Formula & Space group & Case & Functional & V/N [Å³/atom] & lab value \\
\hline
CdSiF6 & R-3 & - & SevenNet-0 (machine-learned potential) & 14 & - \\
tetragonal AlBP2 & P-4m2 & - & DFT-PBEsol & 16 & - \\
rhombohedral InAgSe2 & R-3m & uniaxially strained by -0.75% along [1-100] & DFT-r2SCAN & 23 & unstrained InAgSe2 (I-42d): volume = 27.00 Å³/atom (diffraction) \\
tetragonal AlIn2NAs2 & I-4m2 & +0.5% (001) biaxial strain & PET-OMat-S (machine-learned potential) & 23 & - \\
cubic ZnNiTe & F-43m & - & PET-OMat-S (machine-learned potential) & 18 & - \\
InGa2P3 & P63mc & - & N12 & 21 & - \\
rhombohedral GaPtBa2 & R3m & - & SevenNet-l3i5 (machine-learned potential) & 40 & - \\
ScPdAg & Cmcm & - & BLYP & 19 & - \\
trigonal ordered Hg0.25Zn0.75S0.25Te0.75 & P3m1 & +0.8% (10-10) biaxial strain & PBEsol+U & 27 & - \\
HfTiSe2Te2 & P3m1 & - & r2SCAN+D3(BJ) & 26 & - \\
YAg & Cmcm & - & PET-OMAD-S (machine-learned potential) & 24 & YAg (Pm-3m): volume = 23.70 Å³/atom (diffraction) \\
PtCuZn4 & C2/m & - & DFT (LDA) & 13 & - \\
trigonal ordered In0.25Ga0.75P & P3m1 & -1.2% (10-10) biaxial strain & GFN1-xTB (tight binding) & 23 & - \\
rhombohedral B2PSb & R3m & at p = 4 GPa & DFT-PBEsol & 14 & - \\
monoclinic SnPb2MgTeS3 & Pm & - & PET-OMat-S (machine-learned potential) & 27 & - \\
rhombohedral Mg2Ti3 & R-3m & - & TM & 18 & - \\
rhombohedral Al6InP7 & R3m & - & PET-OMat-S+D3(BJ) (machine-learned potential) & 21 & - \\
orthorhombic Cu2GeSSe2 & Cmc21 & - & HISS & 20 & - \\
rhombohedral ZrLi2Cl6 & R-3 & - & HSE06+D3 & 23 & - \\
orthorhombic Mo2ZrTaP4 & Amm2 & - & BEEF-vdW & 16 & - \\
orthorhombic ordered Si0.5Ge0.25Sn0.25 & Fmm2 & - & DFT (LDA) & 25 & - \\
bcc Nb & - & - & GFN1-xTB (tight binding) & 19 & volume = 17.98 Å³/atom (diffraction) \\
orthorhombic CrVB & Ima2 & - & DFT-r2SCAN & 10 & - \\
rhombohedral GaB4P5 & R3m & - & HISS & 13 & - \\
KRbPdO2 & C2/m & - & DFT-r2SCAN & 17 & - \\
cubic SnPtNb6 & Pm-3 & - & DFT (LDA) & 17 & - \\
cubic IrRbCs2Cl6 & Fm-3m & - & DFT-HSE06 & 33 & - \\
rhombohedral AuNi4 & R-3m & at p = 6 GPa & EAM (force field) & 12 & - \\
cubic InCsH4 & F-43m & - & DFT (LDA) & 19 & - \\
wolframite-type VInO4 & - & +0.75% (100) biaxial strain & r2SCAN+SOC & 11 & unstrained VInO4 (Cmcm): volume = 13.53 Å³/atom (diffraction) \\
monoclinic Zn2F3I & Cm & - & HSE06+D3 & 24 & - \\
monoclinic ordered AgScS0.5Se1.5 & C2 & - & DFT-r2SCAN & 27 & - \\